Calculated properties

Measurements on PbTlI3 (Cmcm) find an optical gap of 2.17 eV (at an unstated temperature, by optical absorption, on a single crystal). We ran SCAN on PbTlI$_{3}$ [Cmcm] and found that its computed largest gap near E$_{F}$ is 2.399 eV and its computed occupied-unoccupied gap is 2.399 eV.

Experimentally, CdO (Fm-3m) has a mean surface energy of 0.5 J/m² (rough surface enthalpy from heat of dissolution of powder, heat of solution calorimetry). We ran PBE on zinc-blende CdO(110) (d$_{slab}$ = 10.9 Å) and found that its specific surface energy is 0.69 J/m².

When a two-dimensional crystal of ordered Hf$_{0.5}$Zr$_{0.5}$SnS$_{4}$ [Pm] (2-layer-thick film) is calculated with r2SCAN+D3(BJ), the cleavage energy E$_{cl}$ is 0.31 J/m².

When NbAs2 (C2/m) is measured, the volume is 18.01 Å³/atom (295 K, diffraction). We ran PET-OMAD-S+D3(BJ) (machine-learned potential) on NbAs$_{2}$ [C2/m] and found that its average volume per atom is 17.1 Å^3/atom.